Simulation summary

According to HSE06+D3(BJ), SnTi$_2$S$_2$Se$_4$ in C2 has a formation enthalpy of -1.0 eV atom⁻¹.
At the r²SCAN+D3(BJ) level, AsP$_5$ in Cm shows a formation enthalpy of 0.0 eV atom⁻¹.
At the r²SCAN+D3(BJ) level, ordered InSe$_{2.5}$S$_{0.5}$ in P1 shows a lowest q = 0 optical phonon frequency ν$_{opt}$ (minus sign if imaginary) of 37.25 cm⁻¹.
At the r2SCAN level, PbCd$_3$Se$_3$Te in Pmm2 ((010) in-plane biaxial strain of -1.5%) shows a strain energy per atom of 2.077 meV per atom and an average in-plane stress (σ$_{xx}$ + σ$_{yy}$)/2 (tensile > 0) of -0.656 GPa.
According to PBEsol, BaCa5Sr2Ta4O18 in P-6 has a Hill-averaged shear modulus G$_H$ of 45.67 GPa, a modulus of elasticity (Hill average) of 118.5 GPa, a frequency of the highest optical mode at Γ in the computed cell of 793.5 cm⁻¹, a Poisson's ratio ν$_H$ in the Hill approximation of 0.297, a polycrystalline longitudinal sound velocity of 5.265 km/s and a transverse elastic wave velocity in the polycrystal of 2.830 km/s.
According to rVV10, Hf3SSe3Te2 in P3m1 has a mean atomic volume of 27 Å³ per atom.
At the PBEsol level, ordered In$_{0.6}$Al$_{0.4}$P$_{0.8}$Sb$_{0.2}$ in Imm2 (-0.8% [100] uniaxial strain) shows a mean atomic volume of 25 Å³ per atom.
According to PBEsol, AgGaSn$_2$ in P4/mmm (remark: doubtful) has an average Fermi velocity of 8.898 10⁵ m/s.
At the HSE06 level, HfMo$_3$ in P4/mmm shows a lowest q = 0 optical phonon frequency ν$_{opt}$ (minus sign if imaginary) of 146.5 cm⁻¹.
According to AM05, ZrZn6 in Fm-3m (remark: doubtful) has a near-Fermi-level density of states (DOS, window half-width ≈ 0.2 eV) of 0.929 states/eV per atom.
According to HSE06, CuZnAlSe3 in Cm has a calculated minimum direct energy gap of 1.762 eV.
According to SCAN+rVV10, InAlTe2 in I4/mcm (remark: doubtful: it includes the strain energy of another functional's geometry) has a formation enthalpy of -0.4 eV atom⁻¹.
According to CHGNet 0.3.0 (machine-learned potential), niobium disilicide (NbSi$_2$) in Cmcm has a mean atomic volume of 15 Å³ per atom. As measured, NbSi2 (P6222) has a volume of 14.60 Å³/atom (diffraction).
At the PET-OMat-S (machine-learned potential) level, YAlSi in P4/nmm shows a mean atomic volume of 20 Å³ per atom. Measurements on YAlSi (Cmcm) find a volume of 19.57 Å³/atom (diffraction).
At the PBEsol level, gallium (Ga) in Cmcm (at a pressure of 12 GPa) shows a unit-cell edge length a of 2.611 Å, a c lattice constant of 2.898 Å, a density of 7.342 g/cm^3, an average nearest-neighbor distance ⟨d$_{NN}$⟩ of 2.611 Å, a minimum first-shell distance around Ga of 2.611 Å and a longest Ga–X distance (X = first-shell neighbor) of 2.779 Å. When Ga (Cmcm) is measured, a = 2.9, b = 8.13, c = 3.17 Å (257 K, diffraction, on the paper's own axes). When Ga (orthorhombic, Cmce) at ambient pressure is measured, the density is 5.907 g/cm³ (293 K).
According to HSE06, CaO2 in Cmcm has a calculated E$_{gap}$ of 4.4 eV.
At the MS2 level, LuAgO in P4/nmm (remark: doubtful: it includes the strain energy of another functional's geometry) shows a formation enthalpy of -2.0 eV atom⁻¹.
According to rVV10, GeSc$_2$Te$_4$ in R$\bar{3}$m (remark: without LO-TO splitting) has a maximum zone-center phonon frequency (no LO-TO splitting) of 232 cm⁻¹.
At the r2SCAN level, Cu2ZnTiS2Se2 in Fmm2 shows a mean atomic volume of 20 Å³ per atom.
At the PBEsol level, Sb3Te2 in R-3m shows a near-Fermi-level density of states (DOS, window half-width ≈ 0.2 eV) of 0.607 states/eV per atom, an elastic tensor component C$_{11}$ of 61.31 GPa, an elastic tensor component C$_{12}$ of 40.89 GPa, an elastic tensor component C$_{13}$ of 40.95 GPa, an elastic tensor component C$_{33}$ of 60.53 GPa and an elastic tensor component C$_{44}$ of -7.28 GPa.
At the r²SCAN+D4 level, CaMgAsCl in R-3m shows a calculated E$_{gap}$ of 2.3 eV.
According to LDA, BaSrCu in I4mm has a mean atomic volume of 33 Å³ per atom.
At the r²SCAN+D4 level, BeCu$_2$SiS$_4$ in I$\bar{4}$2m ((100) in-plane biaxial strain of +1%) shows a strain energy per atom of 1.273 meV per atom and an average in-plane stress (σ$_{xx}$ + σ$_{yy}$)/2 (tensile > 0) of 1.232 GPa.
At the PBEsol+DMFT level, Li5Ni in P-62m (on the lattice of Li5Pd) shows a highest long-lived on-site d-electron moment in the paramagnetic (PM) phase of 0.140 μB, a largest instantaneous d-shell moment m$_{inst}$ of 0.910 μB and a quasiparticle mass renormalisation of 1.262.
According to r2SCAN, Li5H4F in C2/m has a formation enthalpy of -1.0 eV atom⁻¹.
According to r2SCAN, Ag$_2$HgSnS$_2$Se$_2$ in Fmm2 ((001)-plane biaxial strain: +2.4%, cell clamped out of plane) has a lowest q = 0 optical phonon frequency ν$_{opt}$ (minus sign if imaginary) of 22.86 cm⁻¹.
At the HSE06 level, VCo$_3$Zn$_2$ in P4/mmm shows a calculated E$_{gap}$ of 0.0 eV.
At the HSE06 level, TiNbTa$_4$C$_6$ in C2/m shows a calculated E$_{gap}$ of 0.0 eV.
At the r²SCAN+SOC level, TaW4 in R-3m (-1% biaxial strain in the (11-20) plane) shows a near-Fermi-level density of states (DOS, window half-width ≈ 0.2 eV) of 0.352 states/eV per atom, a strain energy per atom of 5.225 meV per atom and an average in-plane stress (σ$_{xx}$ + σ$_{yy}$)/2 (tensile > 0) of -5.210 GPa.
According to r2SCAN, ScAuO$_2$ in P6$_3$/mmc has a formation enthalpy of -2.4 eV atom⁻¹.
At the MACE-MPA-0 (machine-learned potential) level, TaNbTi in Imma shows a Hill-averaged shear modulus G$_H$ of 33.03 GPa, a modulus of elasticity (Hill average) of 92.31 GPa, a Poisson's ratio ν$_H$ in the Hill approximation of 0.397, a polycrystalline longitudinal sound velocity of 4.421 km/s, a transverse elastic wave velocity in the polycrystal of 1.825 km/s and a Debye temperature Θ$_D$ from the average sound velocity of 234.8 K. Measurements on TaNbTi (alloy, Im-3m) find a Debye temperature of 222 K (calorimetric, T³ term of normal-state heat capacity).
According to r2SCAN, WMoRhPt in Pmmm has a near-Fermi-level density of states (DOS, window half-width ≈ 0.2 eV) of 0.642 states/eV per atom, an average Fermi velocity of 4.770 10⁵ m/s, a Hill-averaged shear modulus G$_H$ of 164.2 GPa, a modulus of elasticity (Hill average) of 418.1 GPa, a Poisson's ratio ν$_H$ in the Hill approximation of 0.273 and a polycrystalline longitudinal sound velocity of 5.721 km/s.